crystal  symmetry  case  functional  remark  result  lab value
Al2CO  R3m  -  SevenNet-l3i5+D3(BJ) (machine-learned potential)  -  volume 11.5 A^3/atom  -
L12 Fe3Pt  Pm-3m  -2% axial strain in the [001] direction  DFT-LDA  -  theoretical energy band gap 0.00 eV  -
CsCl-type RuZr  -  -  optB88-vdW  -  formation enthalpy -0.68 eV atom⁻¹  formation enthalpy -137 kJ/mol (calorimetry)
MgSnO3  Pm-3m  -  DFT (PBEsol)  without LO-TO splitting  highest optical phonon frequency at Γ 783 cm⁻¹  -
BGa2InN4  Cm  -  DFT (PBEsol)  -  ⟨dNN⟩ (In site, 4-fold coordination) 2.072 Å  -
Ge2O8SiSn  Pm  -4.5% strain along [010], no Poisson relaxation  DFT (PBEsol)  -  electron effective mass 0.31 mₑ  -
In2ScAlN4 (indium scandium aluminum nitride)  Cm  -  DFT (PBE)  -  elastic-constant Debye temperature TD 459.8 K  -
Al3As3GaSb  Imm2  -  DFT (PBEsol)  doubtful: the gap is so narrow that the bands may be inverted  electron effective mass 0.09 mₑ  -